Relaxed structures from a DFT study of interstitial Ar in LaAlO3 (R-3c)

They can include metastable forms and reference structures, such as a clean host or a free molecule. Learned potentials proposed many of the starting structures, and made any amorphous part.

A periodic cell (Al16ArLa16O48), relaxed in r2SCAN with forces of up to 0.17 eV/Å left:
81
Lattice="-5.3688 3.0997 8.7405 -5.3688 -3.0997 -8.7405 0 -6.1993 8.7405" pbc="T T T"
La -5.36 -3.11 -5.451
Al -5.376 -6.15 -4.361
Al -2.733 -1.577 -4.358
O -5.448 -4.574 -3.363
O -4.175 -2.307 -3.42
O -6.878 -2.276 -3.095
Al -5.364 -3.094 -2.197
La -8.554 -1.285 -1.482
O -4.999 -1.408 -1.276
O -6.604 -4.2 -1.165
O -3.932 -3.884 -1.188
La -5.397 -6.19 -1.083
La -2.7 -1.526 -1.069
Ar -6.789 -2.161 -0.005
O -4.079 -5.427 1.04
O -5.455 -7.721 1.089
O -2.697 -3.087 1.08
O -9.474 -0.766 1.15
O -1.457 -0.697 1.051
O -6.793 -5.419 1.235
O -4.135 -0.79 1.217
O -8.377 -3.247 1.328
La -5.024 -3.322 1.401
O -6.776 -0.32 1.366
Al -5.388 -6.255 2.229
Al -8.093 -1.52 2.248
Al -2.663 -1.516 2.219
O -3.937 -6.975 3.177
O -6.613 -2.343 3.156
O -1.259 -2.333 3.168
O -5.279 -4.695 3.347
La -2.625 -4.684 3.341
La -8.07 -4.613 3.271
La -5.411 0.004 3.265
O -6.622 -7.026 3.397
O -3.917 -2.409 3.371
O -9.337 -2.306 3.419
O -8.092 -0.059 3.414
O -2.652 -0.035 3.36
Al -5.381 -3.091 4.43
O -4.218 0.89 5.349
O -2.757 -6.168 5.442
O -8.211 -6.107 5.374
O -6.81 -3.821 5.395
O -1.443 -3.826 5.4
O -5.429 -1.509 5.423
La -5.382 -6.224 5.512
La -8.107 -1.521 5.466
La -2.659 -1.527 5.526
O -4.131 -3.857 5.593
O -9.503 -3.803 5.584
O -6.863 0.768 5.59
Al -8.072 -4.57 6.541
Al -5.454 -0.023 6.538
Al -2.731 -4.618 6.59
O -6.705 -5.491 7.55
O -3.937 -0.687 7.533
O -1.311 -5.392 7.56
O -9.424 -5.365 7.694
O -7.972 -3.125 7.702
La -5.357 -3.101 7.666
O -2.702 -3.122 7.71
O -6.609 -0.839 7.738
O -5.458 1.573 7.663
O -3.955 -5.377 7.763
Al -8.009 -1.569 8.724
Al -5.355 -6.131 8.76
Al -0.084 -6.149 8.782
Al -2.711 -1.554 8.763
O -5.377 -4.537 9.737
O -4.158 -2.304 9.711
La -8.058 -4.624 9.848
La -2.725 -4.607 9.819
La -5.361 -0.001 9.844
O -6.809 -2.302 9.982
Al -5.363 -3.095 10.9
O -3.936 -3.872 11.865
O -6.636 -3.921 12.102
O -5.319 -1.571 12.073
Al -2.707 -4.637 13.05
La -5.515 -3.011 14.136

A periodic cell (Al16ArLa16O48), relaxed in r2SCAN with forces of up to 0.12 eV/Å left:
81
Lattice="-5.3688 3.0997 8.7405 -5.3688 -3.0997 -8.7405 0 -6.1993 8.7405" pbc="T T T"
La -5.329 -3.143 -5.485
O -6.666 -2.41 -3.366
O -4.007 -2.415 -3.352
O -5.337 -4.751 -3.194
Al -5.338 -3.107 -2.262
La -5.339 -6.318 -1.181
O -5.337 -1.517 -1.184
O -6.713 -3.858 -1.13
O -3.974 -3.874 -1.125
La -8.021 -1.55 -1.075
La -2.635 -1.572 -1.084
Al -10.701 -0.034 0.037
La -5.355 -3.62 0.744
O -6.949 -0.695 0.83
O -3.655 -0.646 0.761
O -6.673 -5.586 0.963
O -4.001 -5.575 0.981
O -9.405 -0.896 1.069
O -1.221 -0.907 1.085
O -5.332 -7.87 1.224
O -7.97 -3.215 1.19
O -2.717 -3.195 1.184
Al -5.339 -6.274 2.201
Al -8.038 -1.559 2.186
Ar -5.227 -1.569 2.163
Al -2.581 -1.563 2.183
O -5.348 -4.56 3.098
O -7.989 0.095 3.188
O -2.713 0.067 3.18
O -6.698 -6.886 3.322
O -4.001 -6.88 3.342
La -7.992 -4.617 3.295
La -2.669 -4.624 3.288
O -9.403 -2.232 3.299
O -1.228 -2.231 3.288
O -6.933 -2.396 3.55
O -3.664 -2.468 3.603
La -5.363 0.47 3.62
Al -10.7 -3.093 4.335
Al -7.978 -7.73 4.388
Al -2.716 -7.718 4.396
Al -5.332 -3.138 4.406
O -9.362 -3.963 5.409
O -6.643 -4.022 5.431
O -4.057 -4.046 5.44
O -1.313 -3.967 5.407
La -5.343 -6.194 5.494
La -8.026 -1.565 5.456
La -2.638 -1.558 5.457
O -6.707 0.736 5.496
O -3.972 0.732 5.491
O -8.007 -6.285 5.594
O -2.674 -6.286 5.6
O -5.331 -1.612 5.567
Al -7.984 -4.661 6.556
Al -2.702 -4.664 6.556
Al -5.332 -0.017 6.634
O -7.995 -3.041 7.52
O -2.674 -3.038 7.511
La -5.344 -3.129 7.62
O -5.328 1.63 7.558
O -9.369 -5.353 7.702
O -1.319 -5.362 7.711
O -6.646 -5.306 7.675
O -4.067 -5.273 7.659
O -6.667 -0.707 7.733
O -4.008 -0.709 7.737
Al -5.331 -6.179 8.702
Al -7.968 -1.598 8.723
Al -2.71 -1.605 8.717
La -8.001 -4.702 9.818
La -2.675 -4.696 9.821
O -6.683 -2.431 9.786
O -3.988 -2.442 9.782
La -5.326 0.016 9.862
O -5.342 -4.761 10.01
Al -5.336 -3.054 10.916
O -5.323 -1.46 11.897
O -6.679 -3.754 12.134
O -4.009 -3.756 12.139
La -5.337 -3.015 14.283

A periodic cell (Al16ArLa16O48, charge +2), relaxed in r2SCAN with forces of up to 0.16 eV/Å left:
81
Lattice="-5.3688 3.0997 8.7405 -5.3688 -3.0997 -8.7405 0 -6.1993 8.7405" pbc="T T T"
La -5.487 -3.252 -5.705
O -5.341 -4.586 -3.36
Ar -4.507 -2.024 -3.427
O -6.937 -2.52 -3.054
Al -5.625 -3.326 -1.977
O -3.995 -3.815 -1.236
La -5.421 -6.33 -1.076
La -8.104 -1.562 -1.085
O -6.69 -4.247 -0.977
O -5.561 -1.734 -0.962
La -2.711 -1.54 -0.929
Al -2.748 -4.665 -0.057
Al -5.415 -0.048 -0.051
O -5.351 -7.771 1.023
O -4.204 -5.302 1.012
O -2.66 -3.092 1.011
O -7.974 -3.089 1.053
La -5.44 -3.15 1.133
O -9.485 -0.853 1.087
O -4.094 -0.827 1.096
O -1.432 -0.727 1.07
O -6.791 -0.627 1.116
O -6.902 -5.588 1.235
Al -5.409 -6.237 2.182
Al -2.732 -1.596 2.175
Al -8.08 -1.538 2.175
O -3.908 -6.859 3.096
La -8.143 -4.66 3.224
La -2.709 -4.617 3.21
O -9.395 -2.449 3.242
O -4.018 -2.441 3.223
O -1.331 -2.352 3.192
La -5.31 -0.049 3.182
O -5.519 -4.658 3.294
O -6.696 -2.243 3.257
O -2.743 -0.083 3.313
O -8.24 0.003 3.289
O -6.555 -7.186 3.389
Al -5.391 -3.045 4.336
Al -0.055 -3.115 4.365
Al -2.664 1.498 4.392
O -2.526 -6.132 5.215
O -6.26 0.794 5.333
O -8.03 -6.14 5.375
La -5.593 -5.834 5.436
La -8.121 -1.709 5.434
O -5.25 -1.554 5.424
La -2.734 -1.608 5.443
O -9.487 -3.899 5.489
O -4.109 -3.923 5.452
O -6.793 -3.766 5.47
O -1.427 -3.743 5.499
O -4.046 0.885 5.477
O -7.665 0.673 5.604
Al -2.722 -4.72 6.497
Al -8.138 -4.658 6.553
Al -5.265 -0.075 6.602
O -4.049 -5.692 7.481
O -9.403 -5.554 7.601
O -1.348 -5.471 7.573
O -6.728 -5.409 7.588
O -6.666 -0.908 7.59
O -3.938 -0.785 7.621
O -2.872 -3.266 7.744
O -8.19 -3.158 7.668
La -5.395 -3.089 7.652
O -5.46 1.445 7.712
Al -5.4 3.047 8.681
Al -2.739 -1.637 8.78
La -8.073 -4.668 9.748
O -5.241 -4.61 9.659
La -2.731 -4.671 9.823
O -6.824 -2.38 9.836
O -4.157 -2.183 9.84
La -5.403 -0.048 9.802
Al -5.374 -3.124 10.867
O -6.575 -4.076 11.84
O -3.925 -3.865 11.916
O -5.485 -1.633 12.074
Al -7.957 -4.503 12.805
La -5.332 -3.081 14.164

A periodic cell (Al40ArLa40O120, charge +2), relaxed in r2SCAN:
201
Lattice="-2.6844 -4.6495 13.1107 8.0532 7.7492 8.7405 -13.4219 1.5498 4.3702" pbc="T T T"
O 1.392 2.374 3.239
O -2.832 -0.036 3.318
La 0.002 -0.022 3.287
O -1.285 2.165 3.265
Al -8.041 1.543 4.379
Al -2.696 1.53 4.374
O -2.555 3.097 5.437
La -2.684 -1.553 5.471
O -6.776 0.671 5.469
O -1.419 0.656 5.475
O -9.455 0.913 5.493
O -4.1 0.905 5.477
O 1.268 0.907 5.502
La -0.056 3.041 5.466
O -7.892 3.114 5.46
La -5.365 3.082 5.458
O 2.787 3.14 5.454
Al -5.371 0.015 6.55
Al -2.668 4.626 6.549
Al -10.732 -0.004 6.572
Al -0.018 -0.021 6.566
Al 2.447 4.443 6.783
O -1.288 -0.959 7.615
O -6.65 -0.877 7.627
O -3.971 -0.68 7.643
O -9.329 -0.646 7.65
La -8.049 1.55 7.625
O -3.95 3.738 7.64
O -1.257 3.959 7.629
O 4.083 3.993 7.579
O -10.877 1.521 7.701
O -5.512 1.55 7.66
La -2.699 1.53 7.66
O -0.2 1.469 7.713
O -9.339 3.751 7.654
O -6.646 4.011 7.675
O 2.482 6.077 7.735
O 1.381 3.538 7.777
La 5.415 6.233 7.85
Al -2.682 -1.558 8.743
Al -8.054 -1.471 8.715
Al -0.04 3.034 8.794
Al -10.76 3.09 8.755
Al -5.346 3.092 8.754
O -1.391 -2.43 9.843
O -13.273 0.021 9.8
La -10.751 0.002 9.834
O -7.932 0.032 9.807
La -5.365 -0.002 9.841
O -2.526 0.005 9.799
La -0.015 -0.035 9.837
O -4.099 2.171 9.847
La -8.078 4.47 9.841
La -2.656 4.642 9.842
O 0.143 4.641 9.831
O -1.36 6.864 9.849
O 3.969 6.872 9.847
O -4.079 -2.17 9.876
O 1.211 2.143 9.923
O -9.464 2.239 9.864
O -6.767 2.428 9.852
O -1.448 2.466 9.86
O -5.157 4.607 9.869
La 2.672 4.634 9.905
O 1.287 7.123 9.865
O 6.647 7.097 9.872
Al -8.049 1.519 10.935
Al -2.684 1.525 10.928
Al 0.017 6.186 10.936
Al -5.22 6.123 11.023
Al 5.368 6.189 10.967
O -3.973 -3.842 11.991
La -2.691 -1.575 12.012
O -0.147 -1.588 12.035
O -9.333 0.632 12.012
O -3.95 0.595 12.008
O 1.45 0.597 12.041
O -6.641 0.84 12.004
O -12.019 0.851 12.02
O -1.256 0.858 11.99
O -8.18 3.067 12.042
La -5.357 3.074 12.026
La -0.007 3.078 12.027
O 2.545 3.071 12.038
O -6.625 5.284 11.984
O -1.245 5.259 12.044
O 4.097 5.273 12.005
O 1.439 5.535 11.996
La -2.65 7.734 12.032
La 2.684 7.744 12.021
O -10.883 -1.57 12.056
O -5.514 -1.622 12.076
La -8.041 -1.511 12.076
La -10.738 2.991 12.066
O -2.825 3.046 12.072
O -3.903 5.488 12.071
O -5.471 7.681 12.11
O -0.137 7.72 12.059
Al -10.739 -0.026 13.128
Al -5.364 -0.021 13.116
Al 0.001 -0.027 13.066
Al -8.057 4.647 13.092
Al -2.664 4.619 13.141
Al 2.683 4.645 13.114
Al -5.351 9.278 13.12
La 2.689 1.549 14.125
O -7.889 -3.085 14.151
La -5.375 -3.095 14.22
O -2.569 -3.096 14.157
O -9.453 -0.898 14.211
O -4.111 -0.889 14.234
O -12.13 -0.65 14.239
O -1.432 -0.675 14.185
O -6.782 -0.637 14.222
O -10.583 1.547 14.184
La -8.038 1.548 14.221
La -2.708 1.537 14.198
O 0.118 1.527 14.19
O -5.222 1.564 14.157
O -6.792 3.77 14.226
O 3.956 3.77 14.203
O -9.494 4.013 14.182
O -4.103 4.008 14.234
O 1.23 4.021 14.175
O -7.918 6.212 14.176
La -5.351 6.184 14.232
O -2.525 6.2 14.211
La 0.005 6.199 14.195
O 2.821 6.215 14.183
O -4.079 8.429 14.242
O -1.444 3.718 14.273
Al -13.402 -1.557 15.303
Al -8.048 -1.559 15.3
Al -2.721 -1.591 15.284
Al -10.742 3.078 15.293
Al -5.362 3.08 15.295
Al 0.003 3.086 15.309
La -0.107 -0.14 16.157
O -3.909 2.408 16.349
O 1.482 2.514 16.288
O -14.691 -2.478 16.376
O -9.324 -2.475 16.369
O -12.003 -2.23 16.399
O -6.642 -2.234 16.374
La -10.725 -0.025 16.392
O -8.198 -0.028 16.413
La -5.359 -0.012 16.397
O -2.781 -0.046 16.41
O -6.612 2.144 16.357
O -9.298 2.435 16.354
La -8.041 4.64 16.384
O -5.499 4.606 16.436
O 5.216 4.611 16.43
La -2.73 4.65 16.361
O -0.156 4.669 16.413
La 2.7 4.726 16.355
O -3.96 6.82 16.38
O -6.64 7.055 16.381
O -1.186 2.138 16.494
Al 2.807 1.725 17.194
Al -8.039 1.542 17.462
Al -2.671 1.51 17.514
Al -5.372 6.195 17.497
Ar 0.906 1.063 18.443
O 2.886 3.158 18.408
O -4.151 0.908 18.539
O -7.85 3.122 18.494
La -13.426 -1.605 18.55
O -12.178 0.619 18.573
O -6.791 0.642 18.584
O -9.467 0.929 18.582
La -5.349 3.091 18.564
O -2.591 3.124 18.566
La -0.187 3.482 18.583
O -4.106 5.33 18.605
O 1.281 5.384 18.58
O -6.775 5.578 18.6
O -1.418 5.568 18.593
O -1.578 0.545 18.767
Al -8.019 4.649 19.638
Al 2.697 4.62 19.64
Al -10.736 0.019 19.674
Al -2.744 4.671 19.703
O -9.23 3.689 20.617
La -7.958 1.494 20.672
O -10.938 1.6 20.734
O 1.381 3.667 20.666
O -1.285 3.982 20.746
O -5.473 1.52 20.777
La -2.73 1.55 20.789
O -3.957 3.739 20.77
O -6.622 3.962 20.763
La -5.372 6.192 20.77
Al -0.013 3.07 21.845
Al -5.342 3.092 21.871
O -8.875 2.322 22.836
O -5.211 4.669 22.932
O -6.627 2.417 23.045
La -2.679 4.636 22.962
La -7.974 4.683 22.951
O -10.288 2.217 23.077

A periodic cell (Al16ArLa16O48, charge +2), relaxed in r2SCAN:
81
Lattice="-5.3688 3.0997 8.7405 -5.3688 -3.0997 -8.7405 0 -6.1993 8.7405" pbc="T T T"
La -5.289 -3.107 -5.434
Al -8.002 -1.547 -4.357
O -3.923 -2.499 -3.287
O -6.602 -2.394 -3.339
O -5.276 -4.805 -3.115
Al -5.298 -3.147 -2.158
La -2.583 -1.608 -1.233
O -5.296 -1.486 -1.175
La -5.358 -6.279 -1.108
O -6.71 -3.801 -1.067
La -8.014 -1.575 -1.117
O -3.997 -3.856 -0.936
Al -8.008 -4.699 -0.018
O -3.927 -5.687 0.942
O -6.621 -5.467 1.03
O -3.601 -1.617 0.954
O -6.672 -0.91 1.015
O -9.29 -0.835 0.999
La -5.505 -3.174 1.065
O -5.403 -7.876 1.234
O -8.028 -3.196 1.157
O -1.188 -1.003 1.18
O -4.162 -0.316 1.168
Ar -2.442 -3.499 1.42
Al -5.288 -6.221 2.173
Al -7.996 -1.558 2.167
Al -2.521 -1.374 2.455
O -5.137 -4.559 3.104
O -7.98 0.016 3.188
O -2.535 0.206 3.174
La -8.017 -4.699 3.276
O -9.4 -2.258 3.265
O -6.691 -2.34 3.295
La -5.366 0.032 3.319
O -4.02 -7.003 3.364
O -6.685 -6.787 3.35
O -3.98 -2.079 3.384
O -1.36 -2.24 3.514
La -2.654 -4.899 3.642
Al -5.291 -3.11 4.337
Al -8.017 1.459 4.373
O -9.331 -4.056 5.254
O -6.612 -4.101 5.326
O -3.921 -3.901 5.422
La -8.011 -1.621 5.351
O -3.96 0.615 5.415
O -6.641 0.713 5.413
La -5.371 -6.255 5.481
O -1.237 -4.081 5.505
La -2.646 -1.566 5.538
O -8.056 -6.353 5.59
O -2.701 -6.316 5.578
O -5.419 -1.675 5.573
Al -8.042 -4.725 6.474
Al -2.661 -4.691 6.644
Al -5.343 -0.067 6.554
O -8.045 -3.11 7.295
O -9.46 -5.341 7.645
O -4.098 -5.307 7.641
La -5.324 -3.148 7.608
O -2.597 -3.078 7.589
O -5.303 1.555 7.566
O -6.781 -5.405 7.676
O -4.012 -0.797 7.692
O -6.743 -0.719 7.694
O -1.411 -5.491 7.787
Al -8.031 -1.859 8.48
Al -5.449 -6.142 8.667
Al -5.356 3.049 8.775
O -6.673 -2.55 9.574
La -8.024 -4.72 9.83
La -2.618 -4.559 9.849
O -3.956 -2.427 9.803
La -5.091 0.002 9.789
O -5.445 -4.702 9.923
Al -5.386 -3.107 10.883
O -5.463 -1.463 11.814
O -6.721 -3.82 12.077
O -4.044 -3.809 12.095
Al -5.344 -0.05 13.102
La -5.275 -3.166 14.226

A periodic cell (Al40ArLa40O120, charge +2), relaxed in r2SCAN:
201
Lattice="-2.6844 -4.6495 13.1107 8.0532 7.7492 8.7405 -13.4219 1.5498 4.3702" pbc="T T T"
Al -0.018 0.006 0.033
O -2.697 0.233 3.191
La -5.427 0.067 3.336
La 0.051 0.055 3.32
O 1.325 2.466 3.403
Al -8.069 1.572 4.382
Al -2.686 1.598 4.404
O -9.366 0.714 5.434
O -6.707 0.688 5.388
O -4.018 0.704 5.44
O -1.321 0.677 5.392
La -5.38 3.102 5.475
La -0.008 3.117 5.477
La -2.693 -1.525 5.558
O -8.02 3.027 5.587
O -2.65 3.015 5.615
O 2.773 3.009 5.611
Al -10.69 0.04 6.569
Al -5.372 0.008 6.571
Al -0.007 0 6.569
Al -2.698 4.647 6.565
Al 2.699 4.659 6.579
O -5.398 1.649 7.515
O -0.052 1.643 7.535
O -10.825 1.667 7.499
La 5.425 6.214 7.493
La -8.037 1.549 7.636
O -6.724 -0.687 7.69
O -1.365 -0.709 7.69
O -9.397 -0.631 7.746
La -2.695 1.55 7.667
O 1.332 3.94 7.693
O -9.418 3.957 7.674
O -6.726 3.986 7.737
O -4.041 3.953 7.701
O -1.355 3.994 7.735
O -4.04 -0.668 7.755
O 4.061 3.992 7.786
Al -8.053 -1.54 8.736
Al -10.728 3.103 8.74
Al -5.366 3.092 8.742
Al -0.035 3.089 8.737
Al -2.689 -1.545 8.774
O -9.396 2.141 9.662
O -4.012 2.21 9.743
La -8.061 4.649 9.745
O 4.386 6.123 9.7
O 1.276 6.926 9.739
O -4.013 -2.38 9.841
O -1.332 -2.427 9.753
La -10.742 -0.003 9.829
La -5.374 -0.002 9.833
La -0.011 0.009 9.846
O -6.691 2.22 9.767
O 1.348 2.244 9.761
O -12.061 2.27 9.818
O -1.337 2.252 9.799
La 2.498 4.574 9.818
La -2.692 4.658 9.828
O -4.049 6.914 9.795
O -1.378 6.864 9.767
O 6.764 6.894 9.901
O 3.817 7.429 9.904
O -13.327 -0.101 9.993
O -7.989 -0.119 9.972
O -2.627 -0.087 9.973
O -5.326 4.556 9.961
O 0.015 4.564 9.952
Al -5.392 -3.08 10.93
Al -8.066 1.505 10.873
Al -2.681 1.547 10.926
Al -5.372 6.181 10.932
Al -0.012 6.219 10.92
Al 5.481 6.42 11.199
O -8.188 3.12 11.704
O -10.833 -1.453 11.882
O -5.439 -1.455 11.915
O -0.055 -1.449 11.902
O -2.725 3.19 11.889
O 2.714 3.204 11.889
O -5.436 7.816 11.929
O -0.044 7.851 11.898
La -13.422 -1.543 12.036
La -8.07 -1.526 12.025
La -2.686 -1.541 12.027
O -9.434 0.829 12.03
O -4.04 0.847 12.05
La -10.794 3.058 11.996
La -5.331 3.065 11.991
La -0.012 3.087 12.036
La -2.64 7.781 11.987
O -4.082 -3.786 12.144
O -12.111 0.907 12.14
O -6.731 0.905 12.12
O -1.358 0.896 12.125
O 1.323 0.876 12.066
O -6.729 5.439 12.075
O -1.313 5.487 12.073
O -3.985 5.55 12.084
O 1.374 5.552 12.061
O 4.092 5.579 12.145
Al -8.078 4.378 12.87
Al -10.76 0.013 13.113
Al -5.371 0.023 13.114
Al -0.01 0.008 13.119
Al -2.641 4.632 13.092
Al 2.702 4.68 13.11
O -6.735 3.568 13.954
O -4.003 -0.877 14.104
O -9.413 -0.832 14.122
O -1.344 3.746 14.116
O -9.371 3.774 14.105
O 1.335 3.81 14.131
O -3.964 8.43 14.085
La -10.757 -3.062 14.199
La -5.358 -2.984 14.197
O -12.081 -0.839 14.18
O -6.705 -0.812 14.187
O -1.326 -0.838 14.185
La -8.072 1.498 14.211
La 2.611 1.531 14.24
La -2.697 1.554 14.212
O 4.008 3.759 14.188
O -4.029 3.851 14.159
La 0.018 6.209 14.199
La -5.04 6.25 14.172
O -8.136 -3.082 14.273
O -10.715 1.476 14.337
O 0.045 1.464 14.345
O -2.6 6.12 14.323
O 2.701 6.117 14.346
O -2.638 -3.177 14.354
O -5.264 1.447 14.357
Ar -7.721 5.86 14.523
Al -13.438 -1.535 15.305
Al -8.084 -1.527 15.305
Al -2.681 -1.525 15.312
Al -10.73 3.098 15.292
Al -5.401 3.11 15.269
Al -0.007 3.11 15.293
O -5.536 4.772 16.2
O -0.054 4.755 16.245
O -8.128 0.084 16.278
O -2.729 0.13 16.255
O 5.302 4.733 16.315
O -14.813 -2.244 16.42
O -9.433 -2.241 16.435
La -10.756 0.005 16.389
La -5.367 0.018 16.4
La -0.023 0.005 16.405
O -6.737 2.373 16.436
O -1.347 2.41 16.444
O 4.023 2.365 16.449
La -2.664 4.633 16.405
La 2.674 4.655 16.404
O -4.027 7.034 16.397
O -12.117 -2.214 16.486
O -6.749 -2.193 16.488
O -4.038 -2.182 16.455
O -9.426 2.409 16.509
O -4.048 2.491 16.489
O 1.338 2.453 16.467
O -6.701 7.19 16.6
La -8.101 4.434 16.738
Al -8.064 1.487 17.506
Al -2.689 1.562 17.485
Al 2.679 1.559 17.466
Al -5.384 6.204 17.48
O -4.04 5.277 18.439
O -12.066 0.684 18.477
O -6.712 0.655 18.497
O -4.033 0.714 18.531
O -1.335 0.658 18.498
O 1.357 5.316 18.454
O -1.353 5.362 18.516
La -13.431 -1.528 18.567
O -9.39 0.708 18.562
O 1.348 0.736 18.552
La -5.335 3.083 18.596
La -0.013 3.118 18.567
O -6.715 5.352 18.584
O -8.008 3.01 18.71
O -2.65 3.006 18.703
O 2.739 3.034 18.675
Al -2.716 4.661 19.648
Al -10.748 0.002 19.657
Al -8.062 4.653 19.757
O -5.424 1.641 20.639
O -10.805 1.635 20.65
O -0.045 1.658 20.667
O 1.269 3.976 20.739
La -8.052 1.542 20.778
La -2.716 1.557 20.754
O -4.065 3.943 20.788
O -1.413 4.02 20.802
O -6.735 3.986 20.878
Al -0.136 3.196 21.767
Al -5.388 3.105 21.86
O -9.412 2.205 22.88
La -8.038 4.67 22.966
O -5.336 4.571 23.077

A periodic cell (Al16ArLa16O48, charge +1, atomic moments summing to 0.9 μB), relaxed in r2SCAN with forces of up to 0.23 eV/Å left:
81
Lattice="-5.3688 3.0997 8.7405 -5.3688 -3.0997 -8.7405 0 -6.1993 8.7405" pbc="T T T"
La -5.406 -3.154 -5.463
Al -2.883 -1.631 -4.267
O -5.225 -4.618 -3.369
O -6.767 -2.383 -3.258
O -4.08 -2.222 -3.083
Al -5.356 -3.125 -2.173
O -6.617 -4.057 -1.178
La -5.31 -6.176 -1.065
O -3.961 -3.88 -1.079
La -8.015 -1.588 -1.125
La -2.653 -1.586 -1.11
O -5.513 -1.632 -0.98
Al -7.987 -4.623 -0.065
Al -10.699 -0.004 0.036
Al -5.316 -0.008 0.012
O -5.205 -7.726 1.042
La -5.325 -3.192 1.037
O -2.502 -3.087 1.017
O -7.818 -3.016 0.968
O -6.713 -5.487 1.054
O -4.034 -5.333 1.148
O -3.986 -0.86 1.078
O -9.36 -0.832 1.055
O -1.304 -0.691 1.136
O -6.663 -0.611 1.218
Al -2.591 -1.601 2.137
Al -5.392 -6.233 2.188
Al -8.027 -1.55 2.185
O -6.731 -7.165 3.163
O -9.34 -2.511 3.163
O -3.979 -2.51 3.182
La -5.161 -0.474 3.216
O -5.499 -4.721 3.312
La -7.993 -4.646 3.253
La -2.628 -4.57 3.286
O -6.665 -2.338 3.288
O -1.28 -2.344 3.253
O -2.746 -0.123 3.328
O -8.246 -0.09 3.401
O -4.479 -7.111 3.556
Al -10.682 -3.127 4.337
Al -5.343 -3.211 4.381
O -7.953 -6.161 5.403
O -2.501 -6.22 5.424
O -4.011 -3.975 5.437
O -5.184 -1.579 5.397
O -4.124 0.95 5.371
La -5.412 -6.207 5.543
O -9.375 -3.899 5.476
O -6.686 -3.789 5.522
O -1.308 -3.786 5.514
La -8.035 -1.56 5.47
La -2.603 -1.589 5.478
O -6.851 0.619 5.533
Al -2.663 -4.689 6.542
Al -7.99 -4.634 6.534
Al -5.343 0.014 6.486
O -3.885 -0.658 7.521
O -3.961 -5.603 7.581
O -9.316 -5.512 7.62
O -6.646 -5.409 7.636
La -5.31 -3.084 7.59
O -6.586 -0.924 7.611
O -1.262 -5.367 7.664
O -8.104 -3.145 7.687
O -2.785 -3.147 7.661
O -5.436 1.538 7.661
Al -7.983 -1.583 8.755
La -8.012 -4.726 9.666
O -5.166 -4.544 9.714
O -3.996 -2.021 9.733
La -2.626 -4.675 9.806
O -6.637 -2.381 9.821
La -5.315 0.053 9.762
Al -5.118 -2.933 10.701
O -8.056 -3.708 11.669
O -3.745 -3.681 11.761
O -5.431 -1.662 12.064
Ar -6.015 -4.272 12.294
Al -2.698 -4.643 13.051
La -5.261 -2.934 14.451

A periodic cell (Al16ArLa16O48, charge +2), relaxed in HSE06 with forces of up to 0.12 eV/Å left:
81
Lattice="-5.3688 3.0997 8.7405 -5.3688 -3.0997 -8.7405 0 -6.1993 8.7405" pbc="T T T"
La -5.262 -3.132 -5.595
Al -5.332 -6.158 -4.322
O -5.778 -2.239 -3.405
O -5.089 -4.642 -3.18
O -7.151 -2.398 -3.199
Ar -3.557 -2.315 -2.918
Al -5.456 -3.31 -1.902
O -6.848 -4.089 -1.21
La -5.336 -6.24 -1.051
O -5.58 -1.706 -0.958
La -8.093 -1.551 -1.044
O -4.149 -3.904 -0.826
La -2.461 -1.418 -0.704
Al -8.041 -4.676 0.026
Al -5.334 -0.041 -0.024
O -6.584 -5.449 1.028
O -7.885 -3.049 1.044
O -9.301 -0.765 1.043
O -5.164 -7.724 1.088
O -2.457 -3.054 1.141
O -3.949 -0.809 1.061
La -5.348 -3.097 1.18
O -1.252 -0.672 1.238
O -6.623 -0.644 1.235
O -3.831 -5.407 1.289
Al -5.297 -6.213 2.222
Al -7.993 -1.515 2.193
Al -2.649 -1.521 2.291
O -6.758 -7.047 3.186
O -9.394 -2.356 3.19
O -4.028 -2.388 3.213
La -8.024 -4.655 3.269
O -5.452 -4.669 3.321
La -2.617 -4.588 3.271
O -6.713 -2.321 3.341
O -8.134 0.019 3.341
La -5.32 0.009 3.25
O -2.848 0.02 3.3
O -1.348 -2.212 3.447
O -4.057 -6.998 3.462
Al -5.313 -3.089 4.363
O -6.491 0.905 5.196
O -2.411 -6.118 5.308
O -7.922 -6.132 5.383
La -5.381 -6.016 5.44
O -9.284 -3.902 5.365
O -3.941 -3.897 5.4
La -7.928 -1.78 5.423
O -5.253 -1.525 5.431
La -2.745 -1.614 5.489
O -6.611 -3.82 5.557
O -1.246 -3.752 5.639
O -4.016 0.898 5.597
Al -8.028 -4.676 6.546
Al -5.388 0.046 6.524
Al -2.636 -4.684 6.555
O -6.875 -0.703 7.426
O -4.014 -5.656 7.464
O -9.4 -5.473 7.55
O -8.131 -3.11 7.649
O -6.717 -5.432 7.682
O -2.857 -3.201 7.743
La -5.318 -3.084 7.658
O -5.442 1.551 7.729
O -1.34 -5.396 7.763
O -4.125 -0.785 7.752
Al -8.009 -1.519 8.742
Al -10.651 -6.161 8.755
O -6.508 -2.243 9.615
La -7.981 -4.625 9.72
O -5.13 -4.589 9.695
La -2.651 -4.589 9.867
La -5.269 -0.024 9.865
O -3.887 -2.225 9.998
Al -5.314 -3.047 10.854
O -6.738 -3.844 11.649
O -5.495 -1.514 12.032
O -4.118 -3.818 12.073
Al -7.79 -4.485 12.856
Al -2.791 -4.586 13.054
La -5.307 -3.063 14.209
